DFT results

Q: What does MACE-MPA-0 (machine-learned potential) give for the (001) surface of Sc4FeTe in C2/c (10.1 Å film)?
A: The surface energy is 1.14 J/m^2.

Q: What does HSE06+D3(BJ) give for ε-InSe in P-6m2?
A: The theoretical largest energy gap near the Fermi level is 1.141 eV and the theoretical E_gap (HOMO-LUMO) is 1.141 eV.
Experimentally, it has a band gap of 1.31 eV (4 K, near-band-edge photoluminescence peak).